Simulation summary

Measurements on unstrained ZnO (P63mc) find an electron mass of 0.27 m_e (mean value). According to r2SCAN, wurtzite zinc oxide (+3.6% biaxial strain in the (0001) plane, other dimensions held) has a conduction-band effective mass of 0.18 m_e.
At the PET-MAD-S 1.6 (machine-learned potential) level, trigonal AlBPSb in #156 shows an enthalpy of formation of -0.15 eV per atom.
At the PET-OMAD-S (machine-learned potential) level, zincblende magnesium selenide shows a Tr(κ$_L$)/3 at 300 K of 11.59 W/mK and a κ$_l$,avg (300 K, no isotope scattering) of 12.14 W/mK.
Experimentally, TaC (rock salt, Fm-3m) at ambient pressure has an electron–phonon coupling constant of 0.65 (powder, by McMillan's formula, specific heat and Tc with McMillan formula). According to r2SCAN, rocksalt tantalum carbide (at 10 GPa) has a λ$_e$-ph of 0.869 and an electron mean free path at 300 K of 4.300 nm.
Experiment gives HgSe (F-43m) a formation enthalpy of -0.295 eV/atom (α, 298.15 K, third-law evaluation, uncertainty 20, torsion-effusion vapour pressure). At the PBE+D4 level, zincblende mercury selenide shows an enthalpy of formation of -0.16 eV per atom.
When Al (Fm-3m) is measured, the volume is 16.41 Å³/atom (diffraction). According to PBEsol, cubic aluminum (Al) in #225 has a V/N of 16.1 Å³/atom.
At the PBEsol level, tetragonal ordered Sc$_{0.5}$In$_{0.5}$N in #123 shows a conduction-band effective mass of 0.12 m_e.
At the r2SCAN level, tetragonal NbMo$_2$Pt in #131 shows a mass per unit volume of 12.41 g cm⁻³, an average distance from each atom to its closest neighbor of 2.592 Å, a unit-cell parameter a of 5.036 Å, a lattice constant c of 5.065 Å and a mean bond length between the Nb site and its 14 nearest neighbours of 2.932 Å.
At the PET-MAD-S 1.6 (machine-learned potential) level, marcasite-type FeSe2 in Pnnm (-1.2% biaxial strain in the (100) plane) shows a strain energy of 3.456 meV atom⁻¹ and an average in-plane normal stress (+ tensile, − compressive) of -2.937 GPa.
Experiment gives unstrained AlP (F-43m) a smallest direct gap of 3.62 eV. At the GW (G0W0 from PBE) level, cubic aluminum phosphide (+0.75% shear strain between [001] and [110]) shows a computed minimum direct energy gap of 4.127 eV.
In the lab, LaCuO2 (R-3m) shows a bulk modulus of 154 GPa (delafossite, powder, 298 K, 3rd-order Birch-Murnaghan fit, high-pressure XRD). At the PBEsol level, 3R-LaCuO$_2$ shows a K$_0$ of 110 GPa.
According to PBEsol, Ca2ZnAs2 in I4/mmm (remark: without LO-TO splitting) has a maximum zone-center phonon frequency (no LO-TO splitting) of 331 cm⁻¹.